{"compound": "KAsS₂", "space_group": "R3̄, no. 148", "method": "r2SCAN+rVV10", "shear modulus G [GPa]": 8, "Young modulus [GPa]": 22}
{"compound": "W₂₅Mo₃GeAs", "space_group": "P4mm, no. 99", "method": "r²SCAN", "average surface energy γ_avg of the Wulff particle [J m-2]": 1.49, "Wulff area fraction of the main facet family [%]": 70, "ECS flatness": 4.45, "elongation ratio of the Wulff shape": 1, "sphericity of the equilibrium crystal shape": 0.63, "formation energy at a particle size of 5 nm [eV/atom]": 0.272}
{"compound": "Ca₄P₂S", "space_group": "Cmmm, no. 65", "method": "r²SCAN", "shear modulus G [GPa]": 24, "Young modulus [GPa]": 61}
{"compound": "Zn5SnS6", "space_group": "C2/m", "method": "r2SCAN+rVV10", "formation enthalpy [eV/atom]": -0.87}
{"compound": "Bi₂Se₂S", "space_group": "R3̄m, no. 166", "method": "r2SCAN+rVV10", "formation enthalpy [eV/atom]": -0.45}
{"compound": "W₅Ge₃", "space_group": "I4/mcm, no. 140", "method": "r²SCAN", "atomic volume [Å³ per atom]": 15.1}
{"compound": "calcium metagermanate perovskite", "space_group": "Pnma, no. 62", "measured": "CaGeO3 (P-1): formation enthalpy = -1280 kJ/mol (298 K, thermochemical tables)", "method": "r²SCAN", "formation enthalpy [eV/atom]": -2.47}
{"compound": "Na₁₇CaMg₁₈RhBi₁₇", "space_group": "Cm, no. 8", "method": "r2SCAN+rVV10", "atomic volume [Å³ per atom]": 28.0}
{"compound": "Rb2MgZn2Si2H10", "space_group": "C2/m", "method": "HSE", "calculated direct gap Eg^dir [eV]": 3.03}
{"compound": "Na2Sn(OH)6", "space_group": "R-3", "measured": "density = 3 g/cm³ (hexagonal, single crystal)", "method": "r2SCAN+rVV10", "density ρ [g/cm3]": 3.19, "decomposition energy (negative if stable) [meV atom⁻¹]": 8, "cohesive energy (E_coh) [eV/atom]": 3.91}
{"compound": "Pb₂HfO₆(010) slab", "space_group": "Pbcn, no. 60", "system": "against: Si", "method": "HSE06, as a correction to r2SCAN+rVV10", "ionization energy (HSE06) [eV]": 8.17, "depth of the HSE06 conduction band minimum below the vacuum level [eV]": 6.09}
{"compound": "Hf₂TaC₃", "space_group": "C2/m, no. 12", "system": "dilute Cu impurity", "method": "r²SCAN", "solution enthalpy ΔH_sol of copper [eV]": 2.67, "heat of solution of copper at its solubility limit [eV]": 2.67, "ΔV_rel(Cu) [Å³]": 8.8, "ΔH_sol(saturation) − ΔH_sol(elemental reference) [eV]": 0.00}
{"compound": "GaAlAs2O8", "space_group": "P-31m", "method": "HSE", "calculated bandgap energy [eV]": 3.95}
{"compound": "Ti₁₆IrPt₁₅Ge₁₆", "space_group": "I4̄3m, no. 217", "method": "r²SCAN", "average surface energy γ_avg of the Wulff particle [J m-2]": 1.87, "ECS flatness": 1, "elongation ratio of the Wulff shape": 1, "sphericity of the equilibrium crystal shape": 0.93, "formation energy at a particle size of 5 nm [eV/atom]": -0.696}
{"compound": "K3Ni5ZnAs6", "space_group": "Imm2", "method": "r2SCAN+rVV10", "B0 [GPa]": 41}
{"compound": "ordered Hg₀.₂₅Zn₀.₇₅SiAs₂(110) slab", "space_group": "P222₁, no. 17", "method": "r²SCAN", "surface energy per unit area [J m-2]": 0.70}